{"compound": "MgZrZn2", "space_group": "No. 225", "system": "(110) face, 20.7-Å-thick slab", "method": "HSE06", "electron work function [eV]": 4.34}
{"compound": "GeSiC", "space_group": "No. 119", "system": "As on the Si site (AsSi), 1-in-10 replacement", "method": "GFN1-xTB (tight binding)", "DOS within ~0.4 eV of EF [states/eV per atom]": 0.125}
{"compound": "UMoB4", "space_group": "No. 65", "method": "r2SCAN", "remark": "doubtful", "net magnetization [μB per atom]": 0.29}
{"compound": "Cu3Ga8Ge4", "space_group": "No. 5", "method": "r2SCAN", "DOS within ~0.4 eV of EF [states/eV per atom]": 0.277, "mixing energy relative to CuGe4 and CuGa4 in the P3121 structure [meV per atom]": -44.03}
{"compound": "RbHgSbSe3", "space_group": "No. 14", "system": "Al on the Hg site (AlHg), 1-in-4 replacement", "method": "r2SCAN", "average nearest-neighbor distance at the 4-coordinate dopant site [Å]": 2.415, "lattice volume change on a per-atom basis [%]": -0.266}
{"compound": "Tl2CSe3", "space_group": "No. 15", "method": "PBEsol", "formation energy per atom [eV per atom]": 0.12}
{"compound": "TiNbCSn", "space_group": "No. 187", "method": "vdW-DF-cx", "DOS within ~0.4 eV of EF [states/eV per atom]": 0.534}
{"compound": "AgBSe2", "space_group": "I-42d", "system": "(110) surface, 8.0 Å film", "method": "r2SCAN", "ionization energy [eV]": 5.61}
{"compound": "HfZrAs2S2", "space_group": "No. 44", "method": "PBEsol", "θD from elastic constants [K]": 400.5}
{"compound": "CrRu3", "space_group": "No. 194", "method": "r2SCAN", "calculated band gap Eg [eV]": 0.00}
{"compound": "TiNbRu2", "space_group": "No. 123", "system": "(110) face, 8.6-Å-thick slab", "method": "HSE06", "remark": "doubtful: it includes the strain energy of another functional's geometry", "surface formation energy [J/m2]": 2.49}
{"compound": "TlCdBr3", "space_group": "Pnma", "system": "(001) surface, 15.2 Å film", "method": "HSE06", "calculated minimum direct energy gap [eV]": 4.008}
{"compound": "LaZnPO", "space_group": "No. 129", "system": "(100) face, 10.0-Å-thick slab", "method": "r2SCAN", "surface formation energy [J/m2]": 1.00}
{"compound": "Au4Ag5In", "system": "film with its surfaces parallel to the (100) planes, ≈7-Å-thick layer with the outermost Ag substituted by Li, indices in the ordered crystal's lattice basis", "method": "PBEsol", "remark": "doubtful", "DOS within ~0.2 eV of EF [states/eV per atom]": 0.244}
{"compound": "CaPdP", "space_group": "No. 26", "method": "HSE06", "formation energy per atom [eV per atom]": -1.16}
{"compound": "Cs3IrF6", "space_group": "No. 12", "method": "optB88-vdW", "calculated minimum direct energy gap [eV]": 2.611}
{"compound": "HfW3C4", "space_group": "No. 2", "system": "Nb on the W site (NbW) (site 2 of 2), 1-in-12 replacement", "method": "PBEsol", "ΔE_sub [eV]": -1.82}
{"compound": "Ti6MoCu", "space_group": "No. 139", "system": "(100) face, 4.3-Å-thick slab", "method": "PBEsol", "electron work function [eV]": 4.15}
{"compound": "In2Te3", "space_group": "R-3c", "system": "(10-11) surface, 9.2 Å film", "experiment": "bulk In2Te3 (F-43m): band gap = 1.2 eV", "method": "HSEsol", "calculated band gap Eg [eV]": 0.92}
{"compound": "ZrSnS4", "space_group": "C2/c", "system": "sheet, 2 layers", "method": "HSE06+D3", "average nearest-neighbor distance [Å]": 2.522, "vertical height h between the lowest and highest atoms [Å]": 9.018, "avg. interlayer spacing [Å]": 6.102}
{"compound": "TiCoGe", "space_group": "No. 62", "method": "HSE06", "DOS within ~0.4 eV of EF [states/eV per atom]": 0.455}
{"compound": "MgZnO2", "space_group": "Cm", "system": "neutral Mg vacancy (site 1 of 3), 36-atom cell", "method": "r2SCAN", "average nearest-neighbor outward relaxation at the defect site [Å]": 0.233, "maximum change in position of a host atom [Å]": 0.295}
{"compound": "Mo3S3SeTe2", "space_group": "No. 8", "method": "LDA", "CBM effective mass [m₀]": 0.70}
{"compound": "strontium pyroniobate", "space_group": "No. 12", "system": "neutral Sr vacancy defect (VSr), supercell size: 33 atoms", "method": "HSE06", "average nearest-neighbor outward relaxation at the defect site [Å]": 0.093, "maximum change in position of a host atom [Å]": 0.394}
{"compound": "Ba2CN2Br2", "space_group": "No. 12", "method": "r2SCAN", "a-axis lattice constant [Å]": 10.37, "unit-cell parameter b [Å]": 4.678, "cell length c [Å]": 7.774, "density [g/cm3]": 4.203, "average nearest-neighbor distance [Å]": 2.265, "β angle of the conventional unit cell [degrees]": 96.36}
{"compound": "PtNi2Si3", "space_group": "No. 160", "system": "Sn on the Si site (SnSi) (site 1 of 3), 1-in-12 replacement", "method": "LDA", "remark": "doubtful: it includes the strain energy of another functional's geometry", "ΔE_sub [eV]": 0.44}
{"compound": "AgZn4", "space_group": "No. 87", "system": "(110) face, 13.0-Å-thick slab", "method": "r2SCAN", "electron work function [eV]": 4.24}
{"compound": "NbNi3", "space_group": "No. 194", "experiment": "NbNi3 (Pmmn): formation enthalpy = -130 kJ/mol (give or take 0.049, by calorimetry)", "method": "PBEsol", "formation energy per atom [eV per atom]": -0.32}
{"compound": "AuN2Se", "space_group": "No. 2", "method": "DD-r2SCANH", "calculated band gap Eg [eV]": 2.18}
{"compound": "CdHgTeS", "space_group": "Cc", "method": "r2SCAN", "average volume per atom [Å^3/atom]": 30.3}
{"compound": "Au4In4TeSe7", "space_group": "No. 6", "method": "LAK", "remark": "doubtful: it includes the strain energy of another functional's geometry", "mixing energy relative to AuInTe2 and AuInSe2 in the I-42m structure [meV per atom]": 2.358}
{"compound": "Ba5Ag3", "space_group": "No. 193", "method": "GAM", "DOS within ~0.4 eV of EF [states/eV per atom]": 1.017}